First-principles data

MgCdTe2 in P4/mmm | vdW-DF3-opt2 (remark: without LO-TO splitting) | ω_max(Γ) 144 cm^-1
BeZnS2 (beryllium zinc sulfide) in #115, +1.5% biaxial strain in the (001) plane | rSCAN | theoretical E_gap 3.59 eV
YNiCuSi2 (yttrium nickel copper silicide) in #119 | DFT (r2SCAN) | phonon contribution to the basal-plane electrical resistivity at 300 K 12.83 μΩ-cm | 300 K lattice-scattering resistivity along c 7.861 μΩ-cm | electron-phonon coupling strength λ 0.280 | electron mean free path at 300 K 11.48 nm
HfZrCo2Zn intermetallic in #44, +0.75% uniaxial strain along [010] | DFT (PBEsol) | near-Fermi-level density of states (DOS, window half-width ≈ 0.2 eV) 0.890 states/eV per atom | E_strain 0.591 meV atom⁻¹ | uniaxial tensile stress (negative in compression) 1.487 GPa
Na2HgO2 (sodium mercury oxide) in #139, -0.5% uniaxial strain along [100] | DFT (PBEsol) (remark: without LO-TO splitting) | ω_max(Γ) 621 cm^-1
InCu2Bi intermetallic in #6, at 8 GPa | TM | near-Fermi-level density of states (DOS, window half-width ≈ 0.2 eV) 0.330 states/eV per atom | avg. Fermi velocity vF 10.48 10⁵ m/s
RuCu4Al5 in P4/m | OFR2 | formation energy -0.35 eV/atom
NiCu2In4 intermetallic in #166, +3% biaxial strain in the (0001) plane, other dimensions held | DFT (PBEsol) | lowest optical-branch frequency at the BZ center (negative for an imaginary mode) 63.69 cm^-1
Co2C (cobalt carbide) in #58, -1.2% uniaxial strain along [100] | hybrid DFT (HSE06) (remark: without LO-TO splitting) | ω_max(Γ) 669 cm^-1
SrCaCu2Si2 (strontium calcium copper silicide) in #99, on the lattice of SrCaIr2Si2 | DFT (r2SCAN) | c-axis resistivity–mean free path product 33.71 10⁻¹⁶ Ω m²
TaSnS3Te in #156 | rev-vdW-DF2 (remark: without LO-TO splitting) | ω_max(Γ) 375 cm^-1
NbTiAl intermetallic in #74 | DFT (PBEsol) | polycrystalline longitudinal elastic wave velocity vl 6.551 km s⁻¹ | S-wave velocity of the polycrystalline material 3.682 km s⁻¹ | elastic-constant Debye temperature TD 479.6 K
InAlPSb in P2221 | DFT (r2SCAN) | conduction-band effective mass 0.13 m_e
Na2ThSnS4 (sodium thorium tin sulfide) in #10 | hybrid DFT (HSE06) (remark: without LO-TO splitting) | ω_max(Γ) 295 cm^-1
Ti3Ta3C2N4 in #156 | MACE-MPA-0 (machine-learned potential) | elastic constant C44 49.06 GPa | Poisson's ratio νH in the Hill approximation 0.377 | polycrystalline longitudinal elastic wave velocity vl 6.239 km s⁻¹ | S-wave velocity of the polycrystalline material 2.776 km s⁻¹ | elastic-constant Debye temperature TD 428.2 K
Ga4Al3As3Sb4 in #160, on the lattice of Ga4Al3P3Sb4 | PET-OMAD-S (machine-learned potential) (remark: without LO-TO splitting) | ω_max(Γ) 375 cm^-1
LiBC in #187 | PBEsol+D3(BJ) | mean atomic volume 7.4 Å³ per atom
CaLa2PtAl3Ge2 in Amm2 | DFT (r2SCAN) | a-axis length 4.361 Å | b-axis lattice constant 12.47 Å | lattice parameter c 7.268 Å | crystal density 6.212 g/cm^3 | mean nearest-neighbour distance 2.840 Å
RbBa2SbO in P4/mmm | DFT (PBEsol) | Hill shear modulus 24.72 GPa | Young's modulus (Voigt–Reuss–Hill average) 61.20 GPa | elastic constant C11 72.03 GPa | elastic constant C12 32.08 GPa | elastic constant C13 15.27 GPa | elastic constant C33 80.97 GPa
CdZn3O4 in P-4m2 | DFT (PBEsol) (remark: without LO-TO splitting) | ω_max(Γ) 525 cm^-1
CaV2O6 (calcium vanadium oxide) in #12 | DFT (PBEsol) (remark: doubtful) | mean atomic volume 14.9 Å³ per atom
MoRu3Cu2 intermetallic in #123 | optB88-vdW | theoretical E_gap 0.00 eV
LuO2 (lutetium oxide) in #2, on the lattice of LaO2 | DFT (r2SCAN) | mean nearest-neighbour distance 2.038 Å | avg. 1NN shell distance (Lu site) 2.576 Å
Hf2WTiSi4 (hafnium tungsten titanium silicide) in #25 | DFT-LDA | theoretical E_gap 0.00 eV
SnGeO4 in #47, +1.5% uniaxial strain along [100] | MACE-MPA-0 (machine-learned potential) | lowest optical-branch frequency at the BZ center (negative for an imaginary mode) 90.86 cm^-1
w-BN, +0.5% biaxial strain in the (11-20) plane | non-SCC DFTB (tight binding) | mean atomic volume 6.4 Å³ per atom [observed: unstrained BN (F-43m): volume = 5.91 Å³/atom (diffraction)]
Hf3PtSe8 (hafnium platinum selenide) in #164 | rVV10 | theoretical lowest direct bandgap 0.966 eV
Mg3Y intermetallic in #221 | PET-OMAD-S (machine-learned potential) | mean atomic volume 25.0 Å³ per atom
Mo4Al3 intermetallic in #191 | HSEsol | mean atomic volume 14.4 Å³ per atom
NiAg2Si (nickel silver silicide) in #139 | hybrid DFT (HSE06) | near-Fermi-level density of states (DOS, window half-width ≈ 0.2 eV) 0.311 states/eV per atom | avg. Fermi velocity vF 9.342 10⁵ m/s | elastic constant C11 145.5 GPa | elastic constant C12 164.9 GPa | elastic constant C13 95.27 GPa | elastic constant C33 149.6 GPa
Bi2TeS in #160 | DFT-LDA | lowest optical-branch frequency at the BZ center (negative for an imaginary mode) -28.33 cm^-1
PbSc2RuO6 (lead scandium ruthenium oxide) in #146, +1% biaxial strain in the (0001) plane | DFT-LDA | near-Fermi-level density of states (DOS, window half-width ≈ 0.2 eV) 0.497 states/eV per atom | spin polarization ratio near the Fermi energy -90.78 % | largest on-site spin moment 1.371 μB